DFT results

Within MS1, a two-dimensional crystal of Sb₂SeTe₂ (P1̄) (1-layer) is found to have a CBM depth below vacuum of 4.4 eV.

The (100) surface of SrAl2Te4 (I422) (12.3 Å film) was studied in TASK, where its CBM depth below vacuum equals 2.7 eV.

A (001)-oriented surface of ullmannite-type IrBiTe (film 6.5 angstroms in thickness) was studied in HSE12, where its CBM depth below vacuum equals 4.2 eV.

A (010)-oriented surface of TiSi₂C₃ (Imm2) (film 9.6 angstroms in thickness) was studied in mTASK, where its CBM depth below vacuum equals 4.7 eV.

Ti(Sn) in a sheet of HfZrSnS₆ (1-in-4 replacement) was studied in BLYP, where its CBM depth below vacuum equals 5.6 eV.

Within BEEF-vdW, a (001)-oriented surface of MgAgCl₃ (P2₁/m) (film 17.7 angstroms in thickness) is found to have a CBM depth below vacuum of 4.0 eV.

Within r²SCAN+D3(BJ)-ATM, a (110)-oriented surface of Sn₂OFBr (Cmme) (film 7.7 angstroms in thickness) is found to have a CBM depth below vacuum of 3.2 eV.

The (11-20) surface of Ga3AlP2Sb2 (R3m) (10.2 Å film) was studied in DFT (PBEsol), where its CBM depth below vacuum equals 4.4 eV.

Within MS-PBEl, the (100) surface of SnS (I4/m) (11.1 Å film) is found to have a CBM depth below vacuum of 3.6 eV. In the lab, SnS (orthorhombic (GeS-type, Pnma)) shows an electron affinity of 3.78 eV ((100) face, photoemission plus optical absorption).

A (001)-oriented surface of FrGaS₂ (C2/c) (film 10.9 angstroms in thickness) was studied in HSE06 hybrid DFT, where its CBM depth below vacuum equals 2.2 eV.

Within HISS, a sheet of Mo2SSe2Te (Cm) (3 layers) (remark: doubtful) is found to have a CBM depth below vacuum of 3.5 eV.

A (112̄0)-oriented surface of K₅LiSb₂ (R3̄m) (film 11.9 angstroms in thickness) was studied in HSE06 hybrid DFT, where its CBM depth below vacuum equals 2.2 eV.

A (010)-oriented surface of InGa₂P₂Sb (Cm) (film 8.2 angstroms in thickness) was studied in r2SCAN meta-GGA, where its CBM depth below vacuum equals 3.9 eV.

Within DFT (PBEsol), a (010)-oriented surface of orthorhombic-I HfO₂ (Pbca) (film 15.0 angstroms in thickness) is found to have a CBM depth below vacuum of 3.3 eV. Experiment gives HfO2 (phase not stated) an electron affinity of 2.5 eV.

Within r²SCAN+rVV10, the (100) surface of Ca4BiTe2I (I4/mmm) (15.8 Å film) is found to have a CBM depth below vacuum of 2.7 eV.

Within DFT (PBEsol), a (001)-oriented surface of MgZnO₂ (I4₁/amd) (film 4.3 angstroms in thickness) is found to have a CBM depth below vacuum of 3.4 eV.